First-principles data

Compound & Space group & System & Functional & Remark & Result & lab value \\
\hline
Co2NiSi3P6 & C2 & - & r2SCAN meta-GGA & - & shortest distance from Ni to its first shell of neighbours 2.183 Å; longest distance from Ni to its first shell of neighbours 2.184 Å & - \\
Mg2Ge4Te3Se3 & Cm & - & r2SCANh+SOC & - & calculated band gap 0.96 eV & - \\
Mg2ScTaO6 & R3 & (0001) in-plane biaxial strain of +1.5% & MACE-MPA-0 (machine-learned potential) & - & energy relative to the unstrained cell 5.039 meV/atom; mean in-plane stress, positive in tension 4.676 GPa & - \\
Nb2W3Mo4 & P-3m1 & +1% biaxial strain in the (0001) plane & HISS & - & volume 16.1 Å³ per atom & - \\
InAlSb2 & R3m & -0.8% axial strain in the [11-20] direction & r2SCAN meta-GGA & without LO-TO splitting & highest zone-center phonon frequency 320 cm⁻¹ & - \\
CsAuZrF6 & C2 & at the lattice parameters of CsInZrF6 & r2SCAN meta-GGA & - & lowest optical phonon at the zone centre (negative if imaginary) -144.1 cm⁻¹; long-wavelength refractive index (mean over directions) 1.457 & - \\
alpha-silver gallate & R-3m & under uniaxial strain of -3% in the [0001] direction, other dimensions fixed & r2SCAN+D4 & - & energy relative to the unstrained cell 17.57 meV/atom; uniaxial stress, positive in tension -15.55 GPa & - \\
AlB4As5 & R3m & - & PBEsol+D4 & - & formation energy 0.02 eV per atom & - \\
Pd5Ag4 & I4/mmm & - & HSE06 hybrid DFT & - & formation energy -0.10 eV per atom & - \\
RbCaCO3F & P-6m2 & - & RPA@r2SCAN & - & formation energy -2.60 eV per atom & - \\
NbMo2Se2Te4 & P3m1 & -4.5% equibiaxial strain in (0001), other strain components zero & DFT-LDA & - & density of states within about 0.2 eV of the Fermi level 0.390 states/eV per atom & - \\
MgHg3ZnTe5 & R3m & - & HSE06 hybrid DFT & - & calculated smallest direct gap 0.538 eV & - \\
Hf2NbC3 & P-3m1 & - & HSE06 hybrid DFT & - & density of states within about 0.2 eV of the Fermi level 0.203 states/eV per atom & - \\
Li2YAlSeS3 & Pm & - & DFT (PBEsol) & without LO-TO splitting & highest zone-center phonon frequency 376 cm⁻¹ & - \\
Be2CuGaS4 & I-42m & - & r2SCAN+D4 & - & lowest optical phonon at the zone centre (negative if imaginary) 127.7 cm⁻¹; mean electronic relative permittivity 6.008; long-wavelength refractive index (mean over directions) 2.451; birefringence (extraordinary less ordinary index) 0.022 & - \\
Ca2Cu3 & P-3m1 & - & HISS & - & lowest optical phonon at the zone centre (negative if imaginary) 80.04 cm⁻¹ & - \\
Nb3Mo5 & Amm2 & - & AM05 & - & volume 16.0 Å³ per atom & - \\
B19 NbPt & - & - & r2SCAN+SOC & - & formation energy -0.68 eV per atom & - \\
LaScTe & P4/nmm & - & DFT (PBEsol) & - & lowest optical phonon at the zone centre (negative if imaginary) 70.74 cm⁻¹; resistivity from phonons at 300 K (in the basal plane) 30.62 μΩ cm; resistivity from phonons at 300 K (along c) 58.63 μΩ cm; electron-phonon coupling constant λ 0.233; electrons' mean free path at 300 K 5.935 nm & - \\
MgPb3S2Se2 & R3m & - & DFT-LDA & doubtful: it includes the strain energy of another functional's geometry & formation energy -0.75 eV per atom & - \\
SrThBr6 & C2/m & on the lattice of CaThBr6 & r2SCAN+D3(BJ) & without LO-TO splitting & highest zone-center phonon frequency 204 cm⁻¹ & - \\
Ti2Ru3RhAl2 & I-4m2 & - & r2SCAN+SOC & - & volume 13.8 Å³ per atom & - \\
Cs2KAuF6 & Fm-3m & at the lattice parameters of Cs2KCuF6 & DFT (PBEsol) & doubtful: a missing or small moment may come from starting with too little spin, or none & lowest optical phonon at the zone centre (negative if imaginary) -105.2 cm⁻¹ & - \\
SrMoO4 & R-3m & - & PBEsol+U & - & volume 11.9 Å³ per atom & SrMoO4 (I41/a): volume = 14.59 Å³/atom (diffraction) \\
L10 IrMn & - & +2.25% axial strain in the [001] direction & r2SCAN meta-GGA & - & lattice constant a 2.742 Å; lattice constant c 3.663 Å; density 14.90 g/cm³; mean distance to the nearest neighbour 2.667 Å; shortest distance from Mn to its first shell of neighbours 2.667 Å; longest distance from Mn to its first shell of neighbours 2.742 Å & unstrained IrMn (P4/mmm): a = 2.726, c = 3.643 Å (diffraction) \\
ScAgS2 & P-3m1 & at the lattice parameters of ScAgSe2 & PBE0 & - & calculated smallest direct gap 3.476 eV & - \\
GaAlNP & R3m & - & TPSS & - & calculated band gap 0.00 eV & - \\
BaLa2ZnSe5 & I4/mcm & - & r2SCAN meta-GGA & - & lowest optical phonon at the zone centre (negative if imaginary) 54.61 cm⁻¹; mean electronic relative permittivity 7.139; long-wavelength refractive index (mean over directions) 2.672 & - \\
LaCu4In & F-43m & (001) in-plane biaxial strain of -2% & DFT (PBEsol) & - & lowest optical phonon at the zone centre (negative if imaginary) 102.8 cm⁻¹ & - \\
TaRhNi2 & I4/mmm & - & MACE-MPA-0 (machine-learned potential) & - & volume 13.4 Å³ per atom & - \\
Hf2In2N & R-3m & - & rev-vdW-DF2 & - & density of states within about 0.2 eV of the Fermi level 0.369 states/eV per atom & - \\
Zn2SnGeN4 & I-4 & under uniaxial strain of +1% in the [001] direction, other dimensions fixed & HSE06 hybrid DFT & - & calculated band gap 1.96 eV & - \\